First-principles data

formula  symmetry  system  functional  V_LDA [A^3/atom]  LDA-calculated formation enthalpy ΔHf at 0 K [eV per atom]  measured
IrGa3  P42/mnm  compare: mixture  DFT-LDA  16.96  -0.344  formation enthalpy -165 kJ/mol (298 K, direct synthesis calorimetry)